Crystal	Space group	Case	Functional	Result	observed
Cu2GaO4	Imma	-	r2SCAN+U+rVV10	K_0 197 GPa	-
MnFeAl2	Pmmm	-	r2SCAN meta-GGA	average volume per atom 13.2 Å^3/atom	-
B21C2	#12	-	r2SCAN meta-GGA	D_calc 2.48 g/cm^3; energy relative to the most stable decomposition products -3 meV/atom; cohesive energy 6.38 eV/atom	-
ordered AgHg0.5Zn0.5Cl2	#121	-	DD-r2SCANH with spin-orbit coupling	computed E_gap 3.53 eV	-
FeGa2Al6	#189	(10-10)-oriented surface	r2SCAN meta-GGA	work function φ 4.20 eV	-
Al3BO6	P-1	-	r2SCAN meta-GGA	K_0 219 GPa	-
Ga2SiO5	Pnma	-	r2SCAN meta-GGA	average volume per atom 11.2 Å^3/atom	-
rhombohedral iron(III) fluoride	#167	-	HSE06 hybrid DFT	average volume per atom 13.9 Å^3/atom	volume 12.98 Å³/atom (diffraction)
Bi4Tc3O12	#41	-	HSE06 hybrid DFT	average volume per atom 13.3 Å^3/atom	-
CuCd2AlSe4	#121	-	r2SCAN meta-GGA	shear modulus 21 GPa; E-modulus 56 GPa	-
TaSe	#12	-	r2SCAN+rVV10	average volume per atom 19.0 Å^3/atom	-
AuScTe3	#8	NSP calculation	r2SCAN+rVV10	D_calc 7.12 g/cm^3; cohesive energy 3.80 eV/atom; Fermi-level density of states 0.244 per eV per atom	-
Ca2TiVN4	#166	-	r2SCAN meta-GGA	K_0 196 GPa	-
Mg4Cd2Pb3	#71	-	r2SCAN meta-GGA	average volume per atom 27.3 Å^3/atom	-
Fe2Co4GaSi	#123	-	r2SCAN meta-GGA	largest atom-resolved magnetic moment 3.04 Bohr magnetons; saturation magnetic polarisation J_s 1.44 T; absolute spin polarisation at the Fermi level 100 %; energy by which FM order is favored over the best competing order 303 meV per magnetic atom	-
CuSi3	R-3m	-	r2SCAN meta-GGA	net spin moment 0.00 μB/atom	-